First-principles data

PBE predicts that TaLaO4 (Pmn21, no. 31) has a calculated smallest valence-to-conduction band gap at the same k-point of 4.315 eV.
PBE predicts that ordered SnSe0.5Te0.5 (R-3m, no. 166) has a cell volume per atom of 30.2 Å³/atom.
PBEsol predicts that M'-YTaO4 (P2/c) (+1% uniaxial strain along [010]) has a calculated smallest valence-to-conduction band gap at the same k-point of 4.290 eV. When unstrained YTaO4 (C2/c) is measured, the band gap is 5.0 eV (transmittance).
SCAN gives Al6Ti2Nb (C222, no. 21) a formation energy per atom of -0.16 eV per atom.